Crystal	Space group	Case	Theory	Remark	Result	measured
CdAlSbTe	R3m	-	hybrid DFT (HSE06)	-	calculated band gap 1.8 eV	-
Pt2Mo-type MoNi2	Immm	(110) surface, no spin	r2SCAN+rVV10	-	work function 5.0 eV	-
ZnIn2Te4	I-4	-	r2SCAN+rVV10	-	lattice thermal conductivity along a at 300 K by the Boltzmann equation in r2SCAN 3.60 W/(m K); lattice thermal conductivity along b at 300 K by the Boltzmann equation in r2SCAN 3.60 W/(m K); lattice thermal conductivity along c at 300 K by the Boltzmann equation in r2SCAN 3.38 W/(m K); free path beyond which half of the heat is carried at 300 K by the Boltzmann equation in r2SCAN 66.3 nm; mean lattice thermal conductivity with one isotope of each element at 300 K by the Boltzmann equation in r2SCAN 3.57 W/(m K); share of the heat-carrying phonons' scattering that is by four-phonon collisions at 300 K by the Boltzmann equation in r2SCAN 10.0 %	thermal conductivity 2.1 W/(m K) (300 K)
Ag2Ga2TeSe3	C2, no. 5	-	phonons at Γ and the response to a field (r2SCAN+rVV10)	-	static permittivity, as AMSET was given it 10.9; polar phonon's effective energy 24 meV	-
In3SbTe2 (IST)	Immm, no. 71	(010) face	r2SCAN+rVV10	-	surface energy 0.4 J/m2	-
MoBr2Cl3	P-1	-	r2SCAN+U+rVV10	the magnetic order is undecided	largest atomic moment 0.87 μB; magnetisation 0.07 T; lead of parallel spins over the best other order 1 meV per magnetic atom	-
Ti5Rh6Cu	Immm, no. 71	-	DFT (r2SCAN)	-	formation energy -0.8 eV/atom	-
AlAs (aluminum arsenide)	-	-	Slack's formula on r2SCAN's elastic constants	-	lattice thermal conductivity at 300 K by Slack's formula 27.9 W/(m K)	thermal conductivity 0.91 W/(cm K)
Pd (palladium)	-	-	r2SCAN, with independent particles	-	film's extinction coefficient k at 365 nm 2.83; film's refractive index n at 365 nm 1.32	-
Ti4Zn2O	C2/m	-	DFT (r2SCAN)	-	calculated band gap 0.0 eV	-
SbSeBr (antimony selenobromide)	Pnma, no. 62	-	HSE06+D3	-	volume 27 Å³/atom	-
K2Pb2O3	I2_13, no. 199	-	hybrid DFT (HSE06)	-	calculated least direct gap 2.45 eV; calculated band gap with spin-orbit coupling 1.75 eV	-